Calculated properties

With r²SCAN, we obtain for rhombohedral Hf3PtS7Te (R3m, no. 160) a lowest optical phonon at the zone centre (negative if imaginary) of 56.68 cm⁻¹.
Calculations on trigonal Mo3SnS6Se2 (P3m1, no. 156) with r2SCAN+D3(BJ)-ATM+SOC (remark: doubtful: it includes the strain energy of another functional's geometry) yield a formation energy of -0.71 eV/atom.
With r²SCAN, we obtain for Ba3CaTe4 (Cmmm) a longest distance from Ca to its first shell of neighbours of 3.342 Å.
Calculations on tetragonal Sc2MnAuC (P4/mmm, no. 123) with PBEsol+DMFT (remark: not the ground state) yield a largest lasting moment of a d shell in the paramagnet of 2.741 μB and a largest instantaneous moment of a d shell of 3.098 μB.
Calculations on rhombohedral VGaO3 (R-3, no. 148) (using the VAlO3 cell parameters) with CHGNet 0.3.0 (machine-learned potential) yield a lowest optical phonon at the zone centre (negative if imaginary) of 153.1 cm⁻¹.
Calculations on orthorhombic In2Au4SbBi (Fmmm, no. 69) with rMS-RPBEl (remark: doubtful) yield a density of states within about 0.2 eV of the Fermi level of 0.449 states/eV per atom.
Calculations on trigonal BaMg2S3 (P-3m1, no. 164) with DFT-LDA yield an electron effective mass of 0.48 m_e.
Calculations on hexagonal LiSnAs (P63mc, no. 186) with r²SCAN yield a computed band gap of 0.00 eV.
Calculations on tetragonal GaAl4N2P3 (I-4m2, no. 119) ((001) biaxial strain, ε = +0.8%) with DFT-LDA yield a volume of 15.5 Å³/atom.
Calculations on V2CuC (R3m) (on the lattice of V2RhC) with GGA-PBEsol yield a resistivity from phonons at 300 K (in the basal plane) of 41.98 μΩ cm, a resistivity from phonons at 300 K (along c) of 46.92 μΩ cm, an electron-phonon coupling constant λ of 0.631 and an electrons' mean free path at 300 K of 2.240 nm.
With GGA-PBEsol, we obtain for VCu3 (Pm-3m) a formation energy of 0.26 eV/atom.
Calculations on CsPbBiF6 (P312) with r²SCAN yield a computed band gap of 3.92 eV.
Calculations on rhombohedral BaCaSbBr (R-3m, no. 166) with GGA-PBEsol yield a long-wavelength refractive index (mean over directions) of 2.425.
Calculations on orthorhombic HgP2 (Pna21, no. 33) (ε = +1.5% along [001], all other strain components zero) with r²SCAN yield an energy relative to the unstrained cell of 1.482 meV/atom and a uniaxial stress, positive in tension of 1.368 GPa.
Calculations on tetragonal Y2SiMoO8 (I-4, no. 82) ((001) biaxial strain, ε = +1.2%) with HISS+SOC yield a computed smallest direct gap of 4.505 eV.
Calculations on rhombohedral elemental manganese (R-3m, no. 166) ((0001) biaxial strain, ε = -2%) with r²SCAN yield a volume of 10.1 Å³/atom. Experimentally, unstrained Mn (I-43m) has a volume of 12.21 Å³/atom (298 K, diffraction).
With r²SCAN, we obtain for orthorhombic CsKPdCl4 (Pmmm, no. 47) ((001) biaxial strain, ε = +1.5%) a volume of 34.1 Å³/atom.
With SCAN+rVV10, we obtain for Ga3SbN3As (P3m1) a density of states within about 0.2 eV of the Fermi level of 0.112 states/eV per atom.
With PET-MAD-S 1.6 (machine-learned potential), we obtain for cubic NaSrAlH6 (F-43m, no. 216) (remark: without LO-TO splitting) a highest zone-center phonon of 1591 cm-1.
With SevenNet-0 (machine-learned potential), we obtain for tetragonal PtAgCuAl (P42/mmc, no. 131) (remark: without LO-TO splitting) a highest zone-center phonon of 296 cm-1.
With r²SCAN, we obtain for tetragonal MgTlSb (P4/nmm, no. 129) a volume of 29.7 Å³/atom.
Calculations on cubic TiNb2Mo (Fm-3m, no. 225) with DFT-LDA yield a density of states within about 0.2 eV of the Fermi level of 1.403 states/eV per atom, a mean Fermi velocity of 4.693 10⁵ m/s, a shear modulus (Hill average) of 37.49 GPa, a Young's modulus (Hill average) of 105.7 GPa, an elastic constant C11 of 286.9 GPa and an elastic constant C12 of 148.7 GPa.
Calculations on V6N (P-31m) (on the lattice of Mn6N) with r2SCAN-L yield a density of states within about 0.2 eV of the Fermi level of 1.243 states/eV per atom.
Calculations on monoclinic HfSn2PtS8 (C2/m, no. 12) with HSE yield a lowest optical phonon at the zone centre (negative if imaginary) of -25.49 cm⁻¹.
With rev-vdW-DF2, we obtain for orthorhombic TaCo2Al2 (Fmmm, no. 69) a density of states within about 0.4 eV of the Fermi level of 0.826 states/eV per atom, a spin polarisation near the Fermi level of -43.03 % and a largest spin moment on one atom of 1.348 μB.
Calculations on KGaSe2 (I4/mcm) with GGA-PBEsol yield an electron effective mass of 0.39 m_e.
Calculations on monoclinic tungsten diarsenide (C2/m, no. 12) ((010) biaxial strain, ε = -1.2%) with PET-OMat-S (machine-learned potential) yield a lowest optical phonon at the zone centre (negative if imaginary) of 124.5 cm⁻¹.
Calculations on orthorhombic Sc2HfP2 (Immm, no. 71) with GGA-PBEsol yield an elastic Debye temperature of 341.8 K.
Calculations on orthorhombic Zn3CdSe4 (Amm2, no. 38) with GGA-PBEsol yield a computed smallest direct gap of 1.013 eV. In the lab, Zn3CdSe4 (alloy, F-43m) shows a band gap of 2.46 eV (film, 15 K, photoluminescence).
Calculations on cubic ZrIrCuAl (F-43m, no. 216) with GGA-PBEsol yield a bulk modulus of 180 GPa.
With SevenNet-0 (machine-learned potential), we obtain for hexagonal CaCdPH (P63mc, no. 186) a bulk modulus of 51 GPa.
Calculations on rhombohedral La2Pd3Ge (R-3m, no. 166) with HSE (remark: without LO-TO splitting) yield a highest zone-center phonon of 198 cm-1.